Crystal; Symmetry; Case; Theory; Remark; Result; expt.
C10H6Cl2N2S2; P-1; P = 3 GPa; r2SCAN+rVV10; -; CBM effective mass 0.76 m_0; -
C4H8Cl2N8Zn; P21/c; -; r2SCAN+D3(BJ); -; "minimum distance from Cl to its nearest neighbors 2.238 Å; maximum distance from Cl to its first-shell neighbors 2.601 Å"; -
MgZnSSe; R3m; (10-10)-plane biaxial strain: +1%; CHGNet 0.3.0+D3(BJ) (machine-learned potential); -; atomic volume 22.7 A^3/atom; -
Mn2NiMoO6; R3; P = 8 GPa; DFT-r2SCAN; doubtful: the average over energy may be far from the value at the Fermi level itself, and can even change the other way; spin polarisation of the electronic states near the Fermi level -86.86 %; -
ScPt5Sb; P4/mmm; +3.6% axial strain in the [100] direction; DFT-r2SCAN; -; "lattice parameter c 7.376 Å; ρ_calc 15.49 g cm⁻³; mean NN distance 2.710 Å; minimum distance from Sc to its nearest neighbors 2.784 Å; maximum distance from Sc to its first-shell neighbors 2.883 Å; average strain perpendicular to the loading direction -1.182 %"; -
Y6AsP4Bi; C2/m; -; DFT-HSE06; doubtful: it includes the strain energy of another functional's geometry; E_form -1.68 eV atom⁻¹; -
AlN; -; sheared by +4.5% between the [1-100] and [11-20] axes; DFT-HSE06; doubtful: the result may have an error that comes from the set-up or the analysis; hole conductivity effective mass (directional harmonic mean) 0.696 m_0; -
Ta2CrCo; P4/mmm; -; PET-OMat-S (machine-learned potential); -; E_form -0.12 eV atom⁻¹; -
Na3ClBr2; P-3m1; -; DFT-PBEsol; -; "hole conductivity effective mass (directional harmonic mean) 1.082 m_0; polycrystalline shear modulus in the Voigt-Reuss-Hill approximation 13.03 GPa; E_VRH 32.83 GPa; C11 39.18 GPa; C12 13.30 GPa"; -
C14H24Si2; C2/m; P = 0.5 GPa; rVV10; doubtful; CBM effective mass 2.25 m_0; -
Sc2CrCu9; P4/mmm; -; DFT-PBEsol; -; E_form 0.08 eV atom⁻¹; -
Mg2SbAs3; Cmc21; P = 1 GPa; DFT-PBEsol; -; hole conductivity effective mass (directional harmonic mean) 0.262 m_0; -
K2NiPbO4; P2/m; -; DFT-r2SCAN; -; CBM effective mass 0.45 m_0; -
Co6NiTa2V2; P3m1; -; DFT-HSE06; -; theoretical E_gap 0.00 eV; -
TiB4; Immm; -; TM; doubtful: it includes the strain energy of another functional's geometry; E_form -0.24 eV atom⁻¹; -
Pt; R-3m; (0001)-plane biaxial strain: +1%; DFT-HSE06; -; atomic volume 15.3 A^3/atom; unstrained Pt (Fm-3m): volume = 15.08 Å³/atom (diffraction)